Na5FeO4 [Pmmn] by r2SCAN -> cell volume per atom 14 Å3/atom [lab value: Na5FeO4 (Pbca): volume 13.95 Å³/atom (diffraction)]
Er3Au [P42/n] by r2SCAN -> cell volume per atom 27 Å3/atom
cubic Li-Au-Bi compound Li2AuBi [F-43m, cubic] by PBEsol -> cell volume per atom 19 Å3/atom [lab value: volume 18.38 Å³/atom (diffraction)]
tetragonal ThI3Br [P41, tetragonal] by r2SCAN+rVV10 -> cell volume per atom 37 Å3/atom